{"formula": "GaLaTe2", "sg": "P2_1/m, monoclinic", "case": "(101) face", "xc": "r2SCAN+rVV10", "surface formation energy [J/m2]": 0.60}
{"formula": "GaGe2As", "sg": "I-42d, tetragonal", "case": "face: (0 0 1)", "xc": "r2SCAN+rVV10, with faces that a learned potential relaxed and DFT didn't", "E_form of a 5 nm particle from MLFF-relaxed slabs not re-relaxed in DFT [eV atom⁻¹]": 0.117}
{"formula": "Al2PI2Cl", "sg": "I-42d, tetragonal", "xc": "r²SCAN", "formation energy from the elements [eV atom⁻¹]": -0.93}
{"formula": "InMnO4F2", "sg": "Cmme, orthorhombic", "xc": "HSE", "calculated direct band gap [eV]": 3.36, "calculated energy gap including spin-orbit interaction [eV]": 3.31}
{"formula": "Ra2P2S6", "sg": "P2_1/c, monoclinic", "case": "(101) face", "xc": "r²SCAN", "surface formation energy [J/m2]": 0.27}
{"formula": "LiBeN", "sg": "F-43m", "xc": "r²SCAN", "formation energy from the elements [eV atom⁻¹]": -0.83}
{"formula": "Ba15LaAcSn15O48", "sg": "R3m", "xc": "B3LYP", "calculated energy band gap [eV]": 2.74}
{"formula": "WB6O12", "sg": "R-3, rhombohedral", "case": "Be substitutional on B", "xc": "the study of a defect (r2SCAN+rVV10, against HSE06's band edges)", "formation energy of the dopant with the Fermi level at midgap [eV]": 1.86}
{"formula": "SrCaS2O8", "sg": "Pmmn, orthorhombic", "xc": "HSE", "formation energy from the elements [eV atom⁻¹]": -2.30}
{"formula": "In2Pt2Ni4N", "sg": "P4/mmm, tetragonal", "xc": "r²SCAN", "magnetic moment [μB per atom]": 0.00}
{"formula": "Mg3AsN", "sg": "P63/mmc", "xc": "HSE", "calculated direct band gap [eV]": 0.35, "calculated energy gap including spin-orbit interaction [eV]": 0.30}
{"formula": "AlVSi14C16", "sg": "P3m1, trigonal", "xc": "r²SCAN", "formation energy from the elements [eV atom⁻¹]": -0.21}
{"formula": "Hf5Mg2O12", "sg": "P1, triclinic", "xc": "r²SCAN", "static dielectric constant κ": 18.8, "experiment": "Hf5Mg2O12 (phase not stated): static permittivity 22 (polycrystalline single-phase film)"}
{"formula": "rock-salt SnS", "xc": "r2SCAN+rVV10", "average volume per atom [Å³ per atom]": 24.3, "experiment": "volume 24.39 Å³/atom (diffraction)"}
{"formula": "MgBi2Te4", "sg": "C2/m, monoclinic", "xc": "HSE06 with spin-orbit coupling", "difference between the direct and fundamental band gaps (HSE06+SOC) [eV]": 0.07, "HSE06 energy gap without minus with spin-orbit interaction [eV]": 0.89}
{"formula": "Mo24Se31", "sg": "R3, rhombohedral", "xc": "r²SCAN", "remark": "the magnetic order is undecided", "magnetic moment [μB per atom]": 0.04}